First-principles data

BEEF-vdW predicts that LiAgMnS2 (space group I212121) has a maximum local magnetic moment of 4.01 Bohr magnetons, a magnetisation μ0M of 0.00 T and an energy of the lowest non-ferromagnetic order relative to the ferromagnetic state of -150 meV per magnetic atom.
r2SCAN+rVV10 gives Cu5O2(SeO3)2Cl2 (space group P-1) a maximum local magnetic moment of 0.64 Bohr magnetons, a magnetisation μ0M of 0.00 T and an energy of the lowest non-ferromagnetic order relative to the ferromagnetic state of -24 meV per magnetic atom.
r2SCAN+rVV10 predicts that TlVCl3 (space group P63/mmc) has a maximum local magnetic moment of 2.35 Bohr magnetons, a magnetisation μ0M of 0.00 T and an energy of the lowest non-ferromagnetic order relative to the ferromagnetic state of -172 meV per magnetic atom.
r2SCAN+U predicts that NiMnI4 (space group Imma) has a maximum local magnetic moment of 4.62 Bohr magnetons, a magnetisation μ0M of 0.00 T and an energy of the lowest non-ferromagnetic order relative to the ferromagnetic state of -5 meV per magnetic atom.
r2SCAN+rVV10 predicts that W3Mo2Te6Cl6 (space group P31m) has a maximum local magnetic moment of 1.97 Bohr magnetons, a magnetisation μ0M of 0.00 T and an energy of the lowest non-ferromagnetic order relative to the ferromagnetic state of -92 meV per magnetic atom.
r2SCAN+U gives Cs2NaVF6 (space group R-3m) (remark: the magnetic order is undecided) a maximum local magnetic moment of 1.55 Bohr magnetons, a magnetisation μ0M of 0.14 T and an energy of the lowest non-ferromagnetic order relative to the ferromagnetic state of 0.0 meV per magnetic atom.
r²SCAN predicts that TiPtGa (space group P63/mmc) has a maximum local magnetic moment of 0.64 Bohr magnetons, a magnetisation μ0M of 0.00 T, a magnitude of the spin polarization at the Fermi level of 0.0 % and an energy of the lowest non-ferromagnetic order relative to the ferromagnetic state of -6 meV per magnetic atom.
r2SCANh gives ReP2O7 (space group R-3) a maximum local magnetic moment of 1.51 Bohr magnetons, a magnetisation μ0M of 0.00 T and an energy of the lowest non-ferromagnetic order relative to the ferromagnetic state of -3 meV per magnetic atom.
r²SCAN predicts that CrTiN2 (space group R-3m) has a maximum local magnetic moment of 2.23 Bohr magnetons, a magnetisation μ0M of 0.65 T, a magnitude of the spin polarization at the Fermi level of 81 % and an energy of the lowest non-ferromagnetic order relative to the ferromagnetic state of 132 meV per magnetic atom.
GGA-PBE gives CaFe2Ge2 (space group C2/m) a maximum local magnetic moment of 1.81 Bohr magnetons, a magnetisation μ0M of 0.00 T, a magnitude of the spin polarization at the Fermi level of 0.0 % and an energy of the lowest non-ferromagnetic order relative to the ferromagnetic state of -14 meV per magnetic atom.
r2SCAN+U+rVV10 predicts that CsMnF4 (space group Pbam) (remark: the magnetic order is undecided) has a maximum local magnetic moment of 3.29 Bohr magnetons, a magnetisation μ0M of 0.48 T and an energy of the lowest non-ferromagnetic order relative to the ferromagnetic state of 0.0 meV per magnetic atom. In the lab, CsMnF4 (P4/n) shows an ordered moment of 4 μB (for Mn, 2.2 K, neutron powder diffraction).
r²SCAN predicts that BeCoO3 (space group R3m) has a maximum local magnetic moment of 0.54 Bohr magnetons, a magnetisation μ0M of 0.27 T, a magnitude of the spin polarization at the Fermi level of 100 % and an energy of the lowest non-ferromagnetic order relative to the ferromagnetic state of 5 meV per magnetic atom.